DFT results

| Compound | Symmetry | Case | Theory | Remark | Highest optical phonon frequency at Γ [cm⁻¹] | lab value |
|---|---|---|---|---|---|---|
| tetragonal ZrZnGa2 | P4/mmm | pressurized to 1.5 GPa | r2SCAN | without LO-TO splitting | 248 | - |
| tetragonal Bi2O2BrI | P4mm | - | rev-vdW-DF2 | without LO-TO splitting | 438 | - |
| orthorhombic BaSrHgAs2 | Cmc21 | - | PBEsol | without LO-TO splitting | 169 | - |
| ceria (CeO2) | Fm-3m | -2.4% biaxial strain parallel to (001) | PBEsol | without LO-TO splitting | 477 | unstrained CeO2 (fluorite, Fm-3m): highest zone-centre phonon = 465 cm⁻¹ |
| tetragonal HfSiO4 | I41/amd | (001)-plane biaxial strain: +3%, cell clamped out of plane | PBEsol | without LO-TO splitting | 944 | unstrained HfSiO4 (I41/amd): highest zone-centre phonon = 1018 cm⁻¹ (Raman spectroscopy) |
| hexagonal ZrAlGe | P-62m | - | PBEsol | without LO-TO splitting | 301 | - |
| trigonal HgSe | P3221 | - | SevenNet-l3i5 (machine-learned potential) | without LO-TO splitting | 216 | HgSe (F-43m): highest zone-centre phonon = 133 cm⁻¹ (90 K, Raman scattering) |
| Ta3W2Nb | P4/mmm | - | PBEsol | without LO-TO splitting | 212 | - |
| HfSn2GeO8 | Cmm2 | - | MACE-MPA-0 (machine-learned potential) | without LO-TO splitting | 750 | - |
| tetragonal PbVO2H | P4/mmm | - | HSE06 | not the ground state; without LO-TO splitting | 1282 | - |
| Pd3Zn | Pm-3m | - | HISS | without LO-TO splitting | 222 | - |
| SnGeS4 | Cmmm | - | HSEsol | without LO-TO splitting | 404 | - |
| trigonal BaSi2 | P-3m1 | - | SOGGA | without LO-TO splitting | 431 | BaSi2 (orthorhombic, Pnma): highest zone-centre phonon = 486 cm⁻¹ (film, Raman microscopy) |
| ZrV4W | F-43m | at 9 GPa | SevenNet-l3i5 (machine-learned potential) | without LO-TO splitting | 315 | - |
| rhombohedral ordered Ge0.375Si0.625 | R3m | [0001] axis strained by +1.6%, remaining dimensions unchanged | HSE06 | without LO-TO splitting | 497 | - |
| trigonal Ni2Ga2Al | P-3m1 | -1% biaxial strain parallel to (0001) | PET-OMAD-S (machine-learned potential) | without LO-TO splitting | 373 | - |
| cubic Ti4BN3 | Pm-3m | - | PET-OMAD-S (machine-learned potential) | without LO-TO splitting | 688 | - |
| GaSb3Se4Te2 | R3m | - | rVV10 | without LO-TO splitting | 185 | - |
| tetragonal ordered Mg0.5Hg0.5Te | P-4m2 | (001)-plane biaxial strain: +1%, cell clamped out of plane | B3LYP+SOC | without LO-TO splitting | 232 | - |
| HfZr2 | P6/mmm | - | AM05 | without LO-TO splitting | 168 | - |
| BaMnAs | P4/nmm | on the lattice of BaMnP | HSE06 | doubtful; without LO-TO splitting | 279 | - |
| tetragonal MgAg2SiS4 | P-42m | - | r2SCAN | without LO-TO splitting | 498 | - |
| antiperovskite Sr3SnO | Pm-3m | -0.8% uniaxial strain along [001] | PBEsol | without LO-TO splitting | 261 | - |
| hexagonal Sb2Te | - | -0.75% biaxial strain parallel to (10-10) | rVV10 | without LO-TO splitting | 162 | Sb2Te (P-3m1): highest zone-centre phonon = 162 cm⁻¹ (film, Raman at room temperature) |
| cubic Ir2CuAl | Fm-3m | - | r2SCAN | without LO-TO splitting | 325 | - |
| orthorhombic Ti2Co2Cu | Immm | - | PBEsol | without LO-TO splitting | 334 | - |
| cubic AuMgBi | F-43m | pressurized to 3 GPa | HSE06 | without LO-TO splitting | 183 | - |
| L12 Pt3Pb | - | - | HSE06 | without LO-TO splitting | 156 | - |
| monoclinic InGa2P2Bi | Cm | - | r2SCAN | without LO-TO splitting | 354 | - |
| monoclinic InNbO4 | P2/c | - | CAM-B3LYP | without LO-TO splitting | 839 | highest zone-centre phonon = 817 cm⁻¹ (powder, Raman spectroscopy) |
| PtPbS2Se | C2/m | - | rVV10 | without LO-TO splitting | 305 | - |
| TiAgSn | F-43m | - | PBEsol | not the ground state; without LO-TO splitting | 197 | - |